First-principles data

cubic perovskite NbBaO₃ (Pm-3m) by PBEsol+DMFT → largest persistent d-electron local moment in the paramagnet 0.197 Bohr magnetons, instantaneous d-shell moment (maximum over sites) 1.488 Bohr magnetons, quasiparticle mass enhancement 1/Z 1.245
NiPtCo (P-6m2) by DFT (PBEsol) → volume 12 Å³/atom
strontium dioxide (SrO₂) (C2/c) by AM05 → hole effective mass (harmonic mean over directions) 1.624 m0
Zn₂RbCsSbP (P3m1), 1 + 1 superlattice by r2SCAN meta-GGA → volume 31 Å³/atom
HfZrAl3 (Cc), 2 + 2 superlattice by BEEF-vdW → volume 18 Å³/atom
KLaF₄ (P4/mmm) by HSE06 hybrid DFT → calculated Eg 9.1 eV
Sr₂CdNBi (P4/mmm) by PET-MAD-S 1.6 (machine-learned potential) → bulk modulus B 53 GPa
RuPd (P-3m1), 4 + 4 superlattice by HSE06 hybrid DFT → calculated Eg 0.0 eV
Mg₂PN₃ (Cmc2₁) by DFT (PBEsol) → volume 11 Å³/atom; vs experiment: volume = 10.87 Å³/atom (diffraction)
niobium monoarsenide (NbAs) (I4₁md) by PET-MAD-S 1.6 (machine-learned potential) → G_Hill 87.64 GPa, isotropic Young's modulus in the Voigt–Reuss–Hill (VRH) scheme 221.2 GPa, elastic constant C11 261.8 GPa, elastic constant C12 131.7 GPa, elastic constant C13 107.5 GPa, elastic constant C33 199.0 GPa
PtIrNb₂Si₂ (P2₁/c), 2 + 2 superlattice by DFT (PBEsol) → volume 15 Å³/atom
Zn₂Rb₂AsP (P-6m2), 1 + 1 superlattice by DFT (PBEsol) → ρ_calc 4.234 g/cm³, mean nearest-neighbour (NN) spacing 2.786 Å, unit-cell parameter a 4.143 Å, cell parameter along the c axis 10.76 Å, mean nearest-neighbour (NN) distance of phosphorus for a coordination number of 3 2.392 Å, mean nearest-neighbour (NN) distance of arsenic for a coordination number of 3 2.392 Å
Sn₂Co₄CuMn (P4/mmm), 1 + 1 superlattice by r²SCAN+SOC → magnetic moment per atom 1.0 μB/atom
HfZrFeNi (Amm2) by r2SCAN meta-GGA → calculated Eg 0.0 eV
Sn₂Ca₂AsP (P4mm) by HSE06 hybrid DFT → elastic constant C33 98.85 GPa, elastic constant C44 24.43 GPa, νH 0.258, polycrystalline longitudinal sound velocity 4.389 km/s, aggregate shear-wave velocity VS 2.508 km/s, θD from elastic constants 278.4 K
AuCO₃ (R-3c) by AM05 → electronic density of states near the Fermi level (within about 0.4 eV) 0.502 states/eV per atom
In3GaTeSeS2 (Pm), 1 + 1 superlattice by PBEsol+D3(BJ) → hole effective mass (harmonic mean over directions) 0.425 m0
Ta₂GdLaO₈ (P2), 1 + 1 superlattice by DFT (PBEsol) → mean nearest-neighbour (NN) distance of gadolinium for a coordination number of 8 2.414 Å, mean nearest-neighbour (NN) distance of lanthanum for a coordination number of 8 2.467 Å
CaC2-type barium dioxide by HSE06 hybrid DFT (remark: doubtful: two programs disagree under PBEsol) → hole effective mass (harmonic mean over directions) 2.773 m0
MnP-type zirconium monotelluride (Pnma) by AM05 → electronic density of states near the Fermi level (within about 0.4 eV) 0.508 states/eV per atom
Fe₃MnHf₄ (P4/mmm) by BEEF-vdW (remark: doubtful: the average over energy may be far from the value at the Fermi level itself, and can even change the other way) → electronic density of states near the Fermi level (within about 0.4 eV) 0.616 states/eV per atom
yttrium nickel borocarbide (YNi₂B₂C) (I4/mmm) by MACE-MPA-0 (machine-learned potential) → ΔEf -0.5 eV/atom
MnLi₂Br₄ (Cmmm) by r2SCAN meta-GGA → ΔEf -1.6 eV/atom
Pd₄La₂Sb₂AsP (P-4m2), 1 + 1 superlattice by r2SCAN meta-GGA → ΔEf -1.0 eV/atom
V2SiGeO4 (R-3m), 2 + 2 superlattice by DFT (PBEsol) (remark: doubtful: it relaxed to a cell whose proportions differ from the given one's by over 8%) → volume 10 Å³/atom
CoPd3 (P63/mmc) by DFT (PBEsol) → ρ_calc 11.41 g/cm³, mean nearest-neighbour (NN) spacing 2.652 Å, unit-cell parameter a 5.386 Å, cell parameter along the c axis 4.384 Å, mean nearest-neighbour (NN) distance of cobalt for a coordination number of 12 2.682 Å
FeV₂ (I4/mmm) by DFT-LDA → electronic density of states near the Fermi level (within about 0.4 eV) 1.127 states/eV per atom, maximum local spin moment 0.127 Bohr magnetons, spin polarization P close to the Fermi level 10.49 %
Al2SbAs (Cmmm), 1 + 1 superlattice by DFT (PBEsol) (remark: doubtful) → effective mass of electrons 0.17 m0
Sn₄Cu₂ZrHf (P4mm) by DFT (PBEsol) → volume 19 Å³/atom
CuAu-ordered copper indium disulfide (P-4m2) by PET-MAD-S 1.6 (machine-learned potential) → G_Hill 23.61 GPa, isotropic Young's modulus in the Voigt–Reuss–Hill (VRH) scheme 63.74 GPa, elastic constant C11 117.5 GPa, elastic constant C12 37.69 GPa, elastic constant C13 60.65 GPa, elastic constant C33 86.14 GPa
SrAsH (R3m) by r2SCAN meta-GGA → effective mass of electrons 0.37 m0
Sc4Mn2Fe2Si3Ge (Pm), 4 + 4 superlattice by HSE06 hybrid DFT (remark: doubtful: it includes the strain energy of another functional's geometry) → ΔEf -0.6 eV/atom